Q: What does r²SCAN give for Ba2Fe2OSe2F2 (I4/mmm, no. 139)?
A: The lattice constant a is 4.173 Å and the lattice constant c is 19.73 Å.
Experimentally, it has a = 4.195, c = 19.522 Å (293 K, diffraction).

Q: What does r²SCAN give for Sr3Ca5 (R-3m, no. 166)?
A: The lattice constant a is 4.073 Å, the lattice constant c is 79.92 Å, the density is 2.010 g/cm³, the mean distance to the nearest neighbour is 3.998 Å and the shortest distance between two atoms is 3.952 Å.

Task: estimate the r²SCAN result for Cu substituting for Cr in Cr2B (I4/mcm) (1 in 16).
Answer: lattice constant a 5.117 Å, lattice constant c 4.237 Å, mean distance from the doped site to its 15 nearest neighbours 2.523 Å and change in volume per atom 0.125 %

Q: What does r²SCAN give for palladium at the copper position in MgPtCuIn (F-43m, no. 216) (1 of 8 replaced)?
A: The lattice constant a is 6.385 Å, the mean distance from the doped site to its 8 nearest neighbours is 2.769 Å and the change in volume per atom is 0.336 %.

Q: What does r²SCAN give for Ba2SiS4 (Ama2)?
A: The lattice constant a is 10.15 Å, the lattice constant b is 10.65 Å, the lattice constant c is 7.405 Å, the density is 3.578 g/cm³, the mean distance to the nearest neighbour is 2.382 Å and the mean distance from S to its nearest neighbour is 2.138 Å.
Measurements on Ba2SiS4 (orthorhombic, Pnma) find a density of 3.936 g/cm³ (single crystal, X-ray density).

Task: estimate the r²SCAN result for Pd substituting for Co in Nb2Fe3Co (R-3m) (1 in 4).
Answer: lattice constant a 4.892 Å, lattice constant c 12.01 Å, mean distance from the doped site to its 6 nearest neighbours 2.522 Å and change in volume per atom 1.472 %

Q: What does r2SCAN+D3(BJ) give for bismuth at the tellurium position (site 1 of 2) in Pt4S3Se3Te2 (P1, no. 1) (1 of 4 replaced)?
A: The lattice constant a is 3.713 Å, the lattice constant b is 6.504 Å, the lattice constant c is 10.97 Å, the mean distance from the doped site to its 3 nearest neighbours is 2.757 Å and the change in volume per atom is -0.881 %.

Q: What does r²SCAN give for Y5Ge3 (P63/mcm, no. 193)?
A: The lattice constant a is 8.496 Å and the lattice constant c is 6.442 Å.
Experimentally, it has a = 8.47, c = 6.35 Å (hexagonal).

Task: estimate the r²SCAN result for LaIrSn3 (I4mm).
Answer: lattice constant a 4.797 Å, lattice constant c 10.97 Å, density 9.036 g/cm³, mean distance to the nearest neighbour 2.755 Å and shortest distance between two atoms 2.543 Å

Q: What does r²SCAN give for Bi substituting for Se in BaAg2SiSe2Te2 (C2) (1 in 8)?
A: The lattice constant a is 10.31 Å, the lattice constant b is 8.572 Å, the lattice constant c is 7.298 Å, the mean distance from the doped site to its nearest neighbour is 2.624 Å and the change in volume per atom is 1.596 %.

Task: estimate the r²SCAN result for zirconium at the titanium position (next to 4 Co, 6 Ti and 4 W) in Ti4WCo3 (P4/mmm, no. 123) (1 of 16 replaced).
Answer: lattice constant a 3.048 Å, lattice constant c 11.94 Å, mean distance from the doped site to its 14 nearest neighbours 2.878 Å and change in volume per atom 1.386 %

Task: estimate the r²SCAN result for Ca2MgPt4Ge3 (C222, no. 21).
Answer: lattice constant a 5.791 Å, lattice constant b 6.082 Å and lattice constant c 10.73 Å

Task: estimate the r²SCAN result for iron at the chromium position in Cr3C2 (R-3c, no. 167) (1 of 24 replaced) (remark: doubtful).
Answer: lattice constant a 4.937 Å, lattice constant c 13.82 Å, mean distance from the doped site to its 4 nearest neighbours 1.986 Å and change in volume per atom 4.490 %

Q: What does r²SCAN give for TiTaRu2 (Cmmm, no. 65)?
A: The lattice constant a is 6.250 Å, the lattice constant b is 18.63 Å and the lattice constant c is 3.102 Å.

Q: What does r²SCAN give for Sc3Hf4Zr4 (P-1, no. 2)?
A: The lattice constant a is 3.202 Å, the lattice constant b is 4.505 Å and the lattice constant c is 17.92 Å.

Q: What does HSE06 give for platinum at the silicon position (6-fold site) in gamma-Si3N4 (Fd-3m, no. 227) (Pt doping level: 4.17%)?
A: The lattice constant a is 7.751 Å, the mean distance from the doped site to its 6 nearest neighbours is 2.008 Å and the change in volume per atom is 1.549 %.

Task: estimate the r²SCAN result for YbAuIn (P-62m, no. 189).
Answer: lattice constant a 7.846 Å, lattice constant c 3.871 Å, density 11.70 g/cm³, mean distance to the nearest neighbour 2.936 Å and shortest distance between two atoms 2.838 Å
Measurements on it find a = 7.713, c = 4.029 Å (293 K, diffraction).

Q: What does r²SCAN give for CsCu3SSe (Cm, no. 8)?
A: The lattice constant a is 9.203 Å, the lattice constant b is 5.325 Å, the lattice constant c is 6.965 Å, the density is 4.228 g/cm³, the mean distance to the nearest neighbour is 2.415 Å and the mean distance from Se to its 3 nearest neighbours is 2.286 Å.

Q: What does r²SCAN give for boron at the nitrogen position (site 1 of 5) in Ti2Nb4CN5 (P1, no. 1) (1 of 15 replaced)?
A: The lattice constant a is 4.375 Å, the lattice constant b is 5.379 Å, the lattice constant c is 6.202 Å, the mean distance from the doped site to its 6 nearest neighbours is 2.173 Å and the change in volume per atom is 0.801 %.

Task: estimate the r²SCAN result for tellurium at the iodine position (3-fold site) in Zr6CI12 (R-3, no. 148) (1 of 24 replaced).
Answer: lattice constant a 14.81 Å, lattice constant c 10.26 Å, mean distance from the doped site to its 2 nearest neighbours 2.833 Å and change in volume per atom -1.200 %

Q: What does r²SCAN give for boron at the zinc position in CdHg2ZnS4 (I-42m, no. 121) (1 of 4 replaced)?
A: The lattice constant a is 5.758 Å, the lattice constant c is 11.40 Å, the mean distance from the doped site to its 4 nearest neighbours is 1.972 Å and the change in volume per atom is -1.830 %.

Task: estimate the PBEsol result for A15 Nb3Ir.
Answer: lattice constant a 5.112 Å
Experimentally, Nb3Ir (Pm-3n) has a = 5.135 Å (A15).

Q: What does r²SCAN give for germanium at the niobium position in cubic BaNbO3 (Ge doping level: 25%)?
A: The lattice constant a is 4.056 Å, the mean distance from the doped site to its 6 nearest neighbours is 1.947 Å and the change in volume per atom is -3.216 %.

Q: What does r²SCAN give for YGe2TaO8 (I-4m2, no. 119)?
A: The lattice constant a is 6.773 Å and the lattice constant c is 6.226 Å.

Task: estimate the r²SCAN result for L12 Fe3Al.
Answer: lattice constant a 3.640 Å

Q: What does r2SCAN+rVV10 give for Pt substituting for Te (next to 3 As) in Ge2As2Te5 (P-3m1) (20% Pt)?
A: The lattice constant a is 4.079 Å, the lattice constant c is 15.58 Å, the mean distance from the doped site to its 3 nearest neighbours is 2.605 Å and the change in volume per atom is -9.065 %.

Q: What does r²SCAN give for platinum at the copper position (site 3 of 3) in NiCu2Zn3 (P-3m1, no. 164) (1 of 12 replaced)?
A: The lattice constant a is 4.116 Å, the lattice constant c is 10.03 Å, the mean distance from the doped site to its 8 nearest neighbours is 2.580 Å and the change in volume per atom is 0.984 %.

Q: What does r²SCAN give for chlorine at the selenium position (next to 3 Cu and 1 Ge) in orthorhombic Cu2GeSe3 (Imm2, no. 44) (1 of 15 replaced)?
A: The lattice constant a is 3.918 Å, the lattice constant b is 11.86 Å, the lattice constant c is 5.606 Å, the mean distance from the doped site to its 4 nearest neighbours is 2.505 Å and the change in volume per atom is 0.564 %.

Task: estimate the PBEsol result for tin at the silicon position in Fe5Si (Cmmm, no. 65) (1 of 6 replaced).
Answer: lattice constant a 2.818 Å, lattice constant b 11.88 Å, lattice constant c 3.910 Å, mean distance from the doped site to its 8 nearest neighbours 2.524 Å and change in volume per atom 2.512 %

Q: What does r²SCAN give for Cs4Ti3S14 (C2/c, no. 15)?
A: The lattice constant a is 21.59 Å, the lattice constant b is 8.531 Å, the lattice constant c is 13.99 Å and the β of the conventional cell is 114.2 °.
Measurements on Cs4Ti3S14 (C2/c) find a = 21.329, b = 8.415, c = 13.678 Å (153 K, on the paper's own axes).

Task: estimate the r²SCAN result for MoAs (P-6m2, no. 187).
Answer: lattice constant a 3.350 Å, lattice constant c 3.328 Å, density 8.773 g/cm³, mean distance to the nearest neighbour 2.551 Å and mean distance from As to its 6 nearest neighbours 2.551 Å

Q: What does HSE06 give for Sr2OPo (P4/nmm)?
A: The lattice constant a is 4.833 Å, the lattice constant c is 9.650 Å, the density is 5.898 g/cm³, the mean distance to the nearest neighbour is 2.668 Å and the shortest distance between two atoms is 2.358 Å.